First-principles data

| Crystal | Space group | Case | Theory | Atomic volume [Å3/atom] | measured |
|---|---|---|---|---|---|
| YScIn2N4 | R-3m | - | r²SCAN | 12.8 | - |
| AgInCl₄ | I4̄ | at 3 GPa | HSE | 26.2 | - |
| Sc₂RuCo | P4/mmm | - | BEEF-vdW | 16.0 | - |
| α-NiS | - | - | AM05 | 12.7 | volume 13.60 Å³/atom (diffraction) |